TiCr4As3S (C2/m) / PBEsol / density ρ: 6.80 g/cm³ / formation energy ΔE_cp relative to the most competing phases: 76 meV atom⁻¹ / electronic DOS g(E_F): 0.40 per eV per atom
BaCa₄Si₂N₆ (C2/c, no. 15) / HSE06 / calculated E_g^dir: 3.37 eV / calculated band-gap energy (incl. SOC): 3.21 eV
CsGaTe₂ (C2/c, no. 15) / DD-RSH-CAM with spin-orbit coupling / calculated electronic band gap: 2.8 eV
(CO2)(SO2F2) (P42cm) / r2SCAN+rVV10 / volume: 14 Å³/atom
CsPt₂Si₂ (I4/mmm, no. 139), (001) surface / r2SCAN / electron work function: 0.8 eV
KInSe₂ (I4/mcm, no. 140) / G0W0@r2SCAN / one-shot GW band gap: 3.19 eV; vs expt.: KInSe2 (C2/c): band gap = 2.71 eV (film, UV/visible spectroscopy)
Lu₂HfSnS₆ (R3, no. 146) / r2SCAN+rVV10 / calculated electronic band gap: 1.6 eV
Cs₂Mg₃Te₄ (Ibam, no. 72), substitutional Li impurity at the Mg site / the study of a defect (r2SCAN+rVV10, along one configuration coordinate) / room-temperature linewidth of the acceptor emission band: 0.48 eV / Huang-Rhys factor of the defect: 44.4